r2SCAN predicts that GdInO$_{3}$ [P3m1, no. 156] (superlattice, 1/1 stacking) has a volume of 13.3 Å³/atom. In the lab, GdInO3 (P63cm) shows a volume of 14.27 Å³/atom (273 K, diffraction).
SevenNet-0 (machine-learned potential) gives cubic Laves phase NbCo$_{2}$ a volume of 12.8 Å³/atom. When it is measured, the volume is 12.95 Å³/atom (diffraction).
PBEsol gives ordered Rb$_{0.5}$K$_{0.5}$HSO$_{3}$ [P1, no. 1] (superlattice, 1/1 stacking) a volume of 14.2 Å³/atom.
HSE06 predicts that ordered BaMo$_{0.5}$W$_{0.5}$O$_{4}$ [P2/c, no. 13] (superlattice, 2/2 stacking) has a volume of 16.9 Å³/atom.
PBEsol predicts that ordered Sc$_{0.25}$Ga$_{0.25}$In$_{0.25}$Al$_{0.25}$N [P1, no. 1] (superlattice, 2/2 stacking) has a volume of 12.7 Å³/atom.
HSE12 gives ordered Hf$_{0.5}$Zr$_{0.5}$NiSiGe [Pm, no. 6] (superlattice, 2/2 stacking) a volume of 15.4 Å³/atom.
PBEsol gives ZrSnSi$_{2}$O$_{8}$ [I$\bar{4}$, no. 82] (superlattice, 1/1 stacking) a volume of 9.8 Å³/atom.
r2SCAN gives ScHf2P [Cmcm] a volume of 19.5 Å³/atom.
HSE06 predicts that Ti2Cu3 [I4/mmm] (remark: doubtful) has a volume of 13.9 Å³/atom. As measured, Ti2Cu3 (I4/mmm) has a volume of 13.77 Å³/atom (diffraction).
r2SCAN predicts that ordered CuSi$_{0.5}$Ge$_{0.5}$AsS [R3m, no. 160] (superlattice, 1/1 stacking) has a volume of 19.5 Å³/atom.
MACE-MPA-0 (machine-learned potential) predicts that GdLuTi$_{4}$Ir$_{4}$ [P4/mmm, no. 123] (superlattice, 1/1 stacking) has a volume of 19.4 Å³/atom.
HSE06 predicts that AgLaPd$_{2}$Al$_{2}$ [P$\bar{3}$m1, no. 164] has a volume of 19.5 Å³/atom.
PBEsol predicts that LaAlTeSe [Pm, no. 6] (superlattice, 3/3 stacking) has a volume of 26.2 Å³/atom.
PBEsol gives AlB2-type NbB$_{2}$ [P6/mmm, no. 191] a volume of 9.1 Å³/atom.
SevenNet-0 (machine-learned potential) gives L12 TaRh$_{3}$ a volume of 14.9 Å³/atom. Measurements on TaRh3 (Pm-3m) find a volume of 14.38 Å³/atom (diffraction).
r2SCAN predicts that Co$_{2}$LiGe [Fm$\bar{3}$m, no. 225] has a volume of 10.7 Å³/atom. When it is measured, the volume is 11.41 Å³/atom (diffraction).